Computed values

HSEsol predicts that LaCu2Ni3 [P6/mmm] (remark: without LO-TO splitting) has a highest optical phonon frequency at Γ of 296 cm^-1.

HSEsol gives CV2 [P-3m1] a volume of 10.3 Å³ per atom. As measured, CV2 (Pbcn) has a volume of 10.99 Å³/atom (diffraction).